First-principles data

## 3R-TaSe2 (R3m), at 6 GPa
HSE06+D3(BJ) results
average volume per atom: 18.9 Å3/atom
measured: TaSe2 (P63/mmc) at ambient pressure: volume = 21.67 Å³/atom (diffraction)